Calculated properties

DFT-r2SCAN gives Ge7C (Pmm2, #25) a lowest optical phonon at the zone centre (negative if imaginary) of 75.28 cm⁻¹.
DFT-PBEsol gives beta-molybdenum disilicide (P6222, #180) (+2.4% isotropic strain within the (10-10) plane) a volume of 13.7 Å³/atom. When unstrained MoSi2 (I4/mmm) is measured, the volume is 13.42 Å³/atom (diffraction).
DFT-HSE06 predicts that strontium peroxide (Immm, #71) (under an applied pressure of 2.5 GPa) has a volume of 14.9 Å³/atom. In experiments on SrO2 (I4/mmm) at ambient pressure, the volume is 13.76 Å³/atom (diffraction).
DFT-r2SCAN predicts that MnGaGe (P4/nmm, #129) (under biaxial strain of -3.6% in the (100) plane, other dimensions fixed) has a mean distance to the nearest neighbour of 2.442 Å, a shortest distance from Ga to its first shell of neighbours of 2.407 Å and a longest distance from Ga to its first shell of neighbours of 2.789 Å.